DFT (PBE) run on tetragonal NbMoAl6 (space group P4/mmm) (remark: doubtful) finished: density of states within about 0.4 eV of the Fermi energy = 0.387 states/eV per atom
DFT (PBE) run on trigonal Li5Al4 (space group P-3m1), (10-10) face, d_slab = 15.4 Å (remark: doubtful: it includes the strain energy of another functional's geometry) finished: specific surface energy = 1.01 J/m2
HSE06@PBE run on rhombohedral InAlN2 (space group R3m), (11-20) face, d_slab = 5.0 Å finished: conduction band minimum below the vacuum level = 4.32 eV
r²SCAN+rVV10 run on orthorhombic tin monoxide (space group Pmn21), two-dimensional structure, 3-layer slab finished: theoretical Eg = 2.08 eV; vs experiment: SnO (P4/nmm): optical gap 4.2 eV (nanostructure, 1 layer, electron energy-loss onset)
DFT-LDA run on ZnTe (space group F-43m) finished: birefringence (ne − no) = 0.000
DFT (PBEsol) run on orthorhombic RbKHgO2 (space group Cmcm) finished: mean interatomic distance between rubidium and its 5 nearest neighbouring atoms = 2.844 Å
DFT (PBE) run on orthorhombic Ti2SnO6 (space group C222) finished: mean interatomic distance between tin and its 4 nearest neighbouring atoms = 1.953 Å
PBE+D3(BJ) run on rhombohedral TaSeTe (space group R3m), two-dimensional structure, 2-layer slab (remark: doubtful) finished: vacuum work function = 5.14 eV